DFT results

Nb4GaSiN2 [P-6m2, no. 187] by r2SCAN → volume per atom 13.9 Å3/atom
Ag3CuAl4 [P4/mmm, no. 123] by r²SCAN+SOC → volume per atom 15.7 Å3/atom
TiNb2Ru3 [P4/mmm] by HSE12s → volume per atom 15.0 Å3/atom
Tl2O2ClI [Pmm2], +3.6% biaxial strain in the (001) plane by HSE06+D3(BJ) → volume per atom 23.2 Å3/atom
ScZrW4 [F-43m, no. 216], -1.5% biaxial strain in the (111) plane by vdW-DF3-opt2 → volume per atom 18.0 Å3/atom
SnHfO3 [P21/m, no. 11] by r2SCAN → volume per atom 14.3 Å3/atom
WAlO4 [C2/m] by PET-OMAD-S+D3(BJ) (machine-learned potential) → volume per atom 9.8 Å3/atom; vs experimental value: volume = 9.78 Å³/atom (diffraction)
CaIrO3-type magnesium metagermanate, +1% biaxial strain in the (010) plane by rMS-RPBEl → volume per atom 9.6 Å3/atom; vs experimental value: unstrained MgGeO3 (C2/c): volume = 10.88 Å³/atom (293 K, diffraction)